First-principles data

[HSE12s] tetragonal silicon disulfide (I-42d, #122), +0.75% uniaxial strain along [110]: cell volume per atom = 22.4 Å³ per atom [expt.: unstrained SiS2 (I-42d): volume 21.34 Å³/atom (diffraction)]
[HSE06] Al3Co4Ge (P4/mmm, #123) (remark: doubtful): cell volume per atom = 11.5 Å³ per atom
[r2SCAN] GaZnAuTi (Pmmm, #47): cell volume per atom = 15.6 Å³ per atom
[PET-OMAD-S (machine-learned potential)] Pt2SeS (Fmmm), -1.5% uniaxial strain along [100]: cell volume per atom = 19.6 Å³ per atom
[PET-OMat-S (machine-learned potential)] In2GaP3 (P3m1), -1.5% biaxial strain in the (0001) plane: cell volume per atom = 24.0 Å³ per atom
[MS1] ilmenite-type NiMnO3 (R-3, #148): cell volume per atom = 9.4 Å³ per atom
[r2SCAN] alpha-tin monosulfide: cell volume per atom = 25.5 Å³ per atom [expt.: volume 24.31 Å³/atom (diffraction)]
[HSE06] Pt5Ge (C2/m, #12): cell volume per atom = 15.2 Å³ per atom
[MACE-MPA-0 (machine-learned potential)] TiSiC2 (P-4m2, #115), -1% uniaxial strain along [001]: cell volume per atom = 11.8 Å³ per atom
[r2SCAN] PtPd3Te4 (C2/m, #12): cell volume per atom = 21.8 Å³ per atom
[vdW-DF-C09] ScCsSe2 (R-3m, #166): cell volume per atom = 28.1 Å³ per atom
[LDA] GeBi2Te4 (R-3m, #166), +1.5% uniaxial strain along [1-100]: cell volume per atom = 31.1 Å³ per atom [expt.: unstrained GeBi2Te4 (R-3m): volume 29.61 Å³/atom (diffraction)]
[PBEsol] InSb2AlP3As (Amm2, #38): cell volume per atom = 23.5 Å³ per atom
[r2SCAN] BiCu2LaO2S2 (P4mm, #99): cell volume per atom = 16.5 Å³ per atom
[Stillinger-Weber (force field)] β-mercury sulfide (F-43m, #216), +0.5% uniaxial strain along [001]: cell volume per atom = 25.2 Å³ per atom [expt.: unstrained HgS (F-43m): volume 25.05 Å³/atom (diffraction)]
[r2SCAN] NaCs3Te (Pm-3m, #221): cell volume per atom = 82.8 Å³ per atom